Simulation summary

ScZr$_{2}$Te$_{2}$ (I4mm) | r2SCAN+rVV10 | volume 26.3 Å³ per atom
Mo$_{3}$N$_{2}$ (Fddd) | r2SCAN, with independent particles | film's extinction coefficient k at 365 nm 3.52 | film's refractive index n at 365 nm 3.87
CeHf$_{7}$O$_{16}$ (P2), temperature: 300 | DFT (r2SCAN) | lattice thermal conductivity in its best direction at 300 K by the Boltzmann equation in r2SCAN 7.20 W/(m K) | mean lattice thermal conductivity with one isotope of each element at 300 K by the Boltzmann equation in r2SCAN 5.93 W/(m K) | share of the heat-carrying phonons' scattering that is by four-phonon collisions at 300 K by the Boltzmann equation in r2SCAN 4.3 % | free path beyond which half of the heat is carried at 300 K by the Boltzmann equation in r2SCAN 28.8 nm | lattice thermal conductivity along a at 300 K by the Boltzmann equation in r2SCAN 7.18 W/(m K) | lattice thermal conductivity along b at 300 K by the Boltzmann equation in r2SCAN 3.62 W/(m K)
Cs$_{2}$AgVSe$_{4}$ (Ibam) | r2SCAN+rVV10 | formation energy -1.01 eV per atom
SnWMo$_{2}$O$_{8}$ (C2/m) | Boltzmann equation in the hybrid HSE06 | share of the lattice thermal conductivity that is tunnelling between modes at 300 K by the Boltzmann equation in HSE06 1.24 % | ratio of the best direction's lattice thermal conductivity to the worst's at 300 K by the Boltzmann equation in HSE06 1.71 | lattice thermal conductivity in its worst direction at 300 K by the Boltzmann equation in HSE06 15.91 W/(m K) | mean width of the phonons, as a share of their frequency, at 300 K by the Boltzmann equation in HSE06 0.58 % | mean lattice thermal conductivity in HSE06 at 300 K 23.4 W/(m K)
Rh3Zn2Al (Cmmm) | DFT (r2SCAN) | density 9.76 g/cm³ | energy above competing phases -1 meV/atom | cohesive energy 4.54 eV/atom | states at Fermi level 0.33 per eV per atom
HfGeBr$_{3}$Cl$_{3}$ (R3) | DFT (r2SCAN) | volume 29.8 Å³ per atom
NaTiO(PO4) (Pnma) | DFT (r2SCAN) | magnetic moment 0.00 μB per atom
MnSn4 (Im-3m) | DFT (r2SCAN) | shear modulus 30 GPa | Young's modulus 75 GPa
1T-HfS2 (P-3m1) | r2SCAN with the gap of HSE06, with independent particles | highest principal long-wave refractive index 2.94 | energy of the single oscillator that stands for its dispersion 4.6 eV
Zr$_{5}$O$_{2}$ (C2/c) | DFT (r2SCAN) | product of λ and the phonons' mean square energy in r2SCAN 177 meV² | logarithmic mean energy of the phonons that couple in r2SCAN 19.8 meV
PbHgSe$_{2}$ (P3m1) | r2SCAN+rVV10 | bulk modulus 46 GPa
SrLaAlGeO$_{6}$ (F$\bar{4}$3m) | DFT (r2SCAN) | volume 10.9 Å³ per atom
AgBiS$_{2}$ (P3$_{1}$21) | DFT (r2SCAN) | density 6.79 g/cm³ | energy above competing phases -2 meV/atom | cohesive energy 3.09 eV/atom; vs experiment: AgBiS2 (matildite, P-3m1): density 7.07 g/cm³
Cd$_{2}$GeAs$_{4}$ (Pnma) | r2SCAN+rVV10 | density 5.83 g/cm³ | energy above competing phases -2 meV/atom | cohesive energy 2.84 eV/atom
Al3Si9O3N13 (Pm) | DFT (r2SCAN) | magnetic moment 0.00 μB per atom
Cu$_{2}$GaO$_{4}$ (R$\bar{3}$m) | DFT (r2SCAN) | shear modulus 30 GPa | Young's modulus 86 GPa
Ho5Al4 (P63/mcm) | DFT (r2SCAN) | shear modulus 39 GPa | Young's modulus 97 GPa
ZrI$_{2}$ (P6$_{3}$/mmc) | HSEsol | volume 30.3 Å³ per atom; vs experiment: ZrI2 (P21/m): volume 31.61 Å³/atom (diffraction)
PdPtSe$_{2}$ (P4$_{2}$/m) | DFT (r2SCAN) | formation energy -0.38 eV per atom
double perovskite La$_{2}$MgTiO$_{6}$ | DFT (r2SCAN) | shear modulus 91 GPa | Young's modulus 229 GPa
Hf$_{3}$Ti$_{2}$TaN$_{6}$ (R3m) | anisotropic Eliashberg theory in r2SCAN | superconducting temperature by anisotropic Eliashberg theory in r2SCAN 8.3 K
K$_{2}$Cu$_{3}$(SeO$_{3}$)$_{4}$ (P$\bar{1}$), temperature: 300 | Boltzmann equation in r2SCAN+U (remark: without scattering by spins) | mean lattice thermal conductivity in r2SCAN+U at 300 K 1.04 W/(m K) | lattice thermal conductivity in its worst direction at 300 K by the Boltzmann equation in r2SCAN+U 0.64 W/(m K) | ratio of the best direction's lattice thermal conductivity to the worst's at 300 K by the Boltzmann equation in r2SCAN+U 2.59
TlGaF$_{6}$ (R$\bar{3}$) | DFT (r2SCAN) | electronic permittivity by r2SCAN 2.55
fluorite-type CoSi$_{2}$ (Fm$\bar{3}$m) | DFT (r2SCAN) | formation energy -0.40 eV per atom; vs experiment: formation enthalpy -24.6 kcal/mol, or -0.356 eV/atom (298 K)
Ca$_{3}$Mg$_{6}$Ge$_{2}$Si$_{3}$ (P6$_{3}$/m), (10$\bar{1}$1) surface plane | DFT (r2SCAN) | surface energy 0.97 J/m²
Mn$_{2}$BeB (Amm2) | DFT (r2SCAN) | bulk modulus 146 GPa
Ba$_{2}$Ni$_{2}$Cu (Cmce) | DFT (r2SCAN) | London penetration depth without defects in r2SCAN, with any correction for spin-orbit coupling 102 nm | coherence length without defects in r2SCAN, with any correction for spin-orbit coupling 1343 nm | product of λ and the phonons' mean square energy 48 meV² | logarithmic mean energy of the phonons that couple in r2SCAN, with any correction for spin-orbit coupling 8.0 meV
BiMg$_{2}$O$_{4}$ (Fd$\bar{3}$m) | DFT (r2SCAN) | largest atomic moment 0.16 μB | magnetisation 0.00 T | size of the spin polarisation at Fermi level 0.00 % | lead of parallel spins over the best other order -7 meV per magnetic atom
AuScS2 (Pnma) | r2SCANh | magnetic moment 0.00 μB per atom
CdGa$_{2}$GeAs$_{4}$ (I$\bar{4}$2m) | r2SCAN+rVV10 | density 5.47 g/cm³ | energy above competing phases 12 meV/atom | cohesive energy 3.24 eV/atom
MgAl$_{2}$SiP$_{4}$ (Pmc2$_{1}$) | r2SCAN+rVV10 | volume 20.6 Å³ per atom